First-principles data

Calculations on KCa₇Sn₄Se₁₆ (C2/m) with HSEsol yield a volume per atom of 29 Å3/atom.
With DFT (r2SCAN), we obtain for Ba15ZnZr10O35 (I-4) (no spin) a formation energy of -3.3 eV per atom.
With DFT (r2SCAN), we obtain for Lu₂RuAl₄Ge₂ (I4/mmm) a net magnetization of 0.0 μB per atom.
Calculations on Zr₁₆CrAs₁₅ (Im3̄m) with DFT (r2SCAN) yield a net magnetization of 0.0 μB per atom.
With DFT (r2SCAN), we obtain for B at an interstitial site in Nb₁₀Ge₇ (P3̄1m) (remark: with one Ge atom pushed out of its site, with the framework broken) a binding energy (BE) of one additional B atom of 0.99 eV.
Calculations on PdIn₆Sn₂ (Amm2) with DFT (r2SCAN) yield a shear modulus G of 12 GPa and a Young's modulus of elasticity of 33 GPa.
With DFT (LDA), we obtain for monoclinic Cu₆Sn₅ a shear modulus G of 46 GPa and a Young's modulus of elasticity of 121 GPa. Experiment gives it a shear modulus of 35.9 GPa (ultrasonic pulse-echo) and a Young's modulus of 85.56 GPa (293 K, static compression test).
Calculations on Bi3SbS6 (P21/m) with r2SCAN+D4 yield a formation energy of -0.4 eV per atom.
Calculations on GaV2O5 (P-1) with r2SCAN+U yield a K_0 of 210 GPa.
Calculations on Zr₃Te (I4̄) with DFT-PBEsol yield a density of 7.52 g/cc, a signed distance to the hull of all other phases (positive above) of -22 meV per atom and a N(E_F) of 0.79 per eV per atom.
With r2SCAN+rVV10, we obtain for Rb₂TiBr₄F₂ (101) (I4/mmm) (atoms: as cut) a semilocal ionization energy of 6.11 eV and a CBM depth below vacuum (semi-local functional) of 4.33 eV.
Calculations on SrPd2Zn3 (P6/mmm) with RPBE (remark: −0.35 eV on another face) yield a H adsorption energy (RPBE) of -0.15 eV.
Calculations on Fe5Ge (P-3m1) with DFT (r2SCAN) yield a maximum local magnetic moment of 2.79 μ_B, a magnetization of 2.09 T, an absolute DOS spin polarization at E_F of 47 % and an energy of the lowest non-ferromagnetic order relative to the ferromagnetic state of 66 meV per magnetic atom.
Calculations on Ba₂SrTeO₆ (R3̄) with DFT (r2SCAN) yield a density of 6.13 g/cc, a signed distance to the hull of all other phases (positive above) of -45 meV per atom and a cohesive energy E_c of 5.08 eV per atom.
Calculations on monoclinic GaAlO₃ with hybrid DFT (HSE06) yield a calculated band gap E_g of 5.4 eV. In experiments on GaAlO3 (alloy, R-3c), the band gap is 6.45 eV (film, XPS energy-loss onset).
Calculations on N at an interstitial site in Mg₄Cu (I4/m) with DFT (r2SCAN) yield a binding energy (BE) of one additional N atom of 1.46 eV, a relaxation volume of one N interstitial of -4.2 Å3 and a change in total cell magnetisation on addition of one nitrogen atom of 0.00 μ_B.
With r2SCAN+rVV10, we obtain for Ba₃Nb₂O₇ (I4/mmm) a net magnetization of 0.0 μB per atom.
With DFT (r2SCAN), we obtain for BiMg₂O₄ (P222₁) a shear modulus G of 58 GPa and a Young's modulus of elasticity of 150 GPa.
Calculations on the (111) surface of NdIr2B2 (Fddd) with RPA, on RPBE's structures yield a CO adsorption energy (RPA) of -1.66 eV.
With the study of doping limits (r2SCAN+rVV10, against HSE06's band edges), we obtain for YSb₃Te₆ (R3m) an upper limit of the Fermi level under n-type doping, measured down from the CBM of 0.48 eV.
With DFT (r2SCAN), we obtain for the (001) surface of SrCaCrNbO6 (Pc) a surface energy of 1.3 J m-2.
With DFT (r2SCAN), we obtain for LiInGeO₄ (010) (Pnma) an ionization potential of 6.8 eV.
With DFT (r2SCAN), we obtain for the (001) surface of Ag2HgSiS4 (I-42m) an ionization potential of 5.2 eV.
Calculations on LiAlSe₂ (Pna2₁) with hybrid DFT (HSE06) yield a calculated min. direct gap of 4.17 eV and a calculated electronic band gap E_g with SOC included of 4.05 eV. Experimentally, it has a band gap of 3.6 eV (powder, optical band gap).
Calculations on ScCo2Ga3 (Cmcm) with DFT (r2SCAN) yield a net magnetization of 0.0 μB per atom.
With DFT (r2SCAN), we obtain for Ba₂PdCu (001) (Pmmn) a surface energy of 0.2 J m-2.
Calculations on Hf₂AlSi (Amm2) with DFT (r2SCAN) yield a formation energy of -0.7 eV per atom.
With DFT (r2SCAN), we obtain for Ra₃Ta₄O₁₂ (Im3̄m) a density of 9.74 g/cc, a signed distance to the hull of all other phases (positive above) of 65 meV per atom, a cohesive energy E_c of 6.80 eV per atom and a N(E_F) of 0.19 per eV per atom.
Calculations on Mn₆Co₅Ge (Cmmm) with DFT (r2SCAN) yield a charge-current spin polarization P_j (majority spin positive) of 75 %, a smallest unscreened plasma frequency for any polarisation direction of 3.03 eV, a largest plasma energy ħω_p along any direction of 3.18 eV, a ρ_0λ of 17.5 10⁻¹⁶ Ω m², a best-axis resistivity scaling figure of merit ρ_0 × λ of 16.1 10⁻¹⁶ Ω m² and a ρ × λ (worst-case axis) of 20.6 10⁻¹⁶ Ω m².
Calculations on HoTiGe (P4/nmm) with DFT (LDA) yield an area-weighted mean surface energy from the Wulff construction of 1.43 J m-2, a fraction of the Wulff shape covered by the predominant {hkl} family of 39.2 %, a flatness of the Wulff construction of 1.72, a degree of elongation of the equilibrium particle shape of 1, a Wulff shape sphericity Ψ of 0.88 and a 5 nm particle formation energy of -0.513 eV per atom.
With DFT (r2SCAN), we obtain for TaW₂B₄ (017) (Immm) a work function φ of 4.4 eV.
With hybrid DFT (HSE06), we obtain for pyrochlore Nd₂Zr₂O₇ (remark: 4f levels left out) a calculated band gap E_g of 5.1 eV.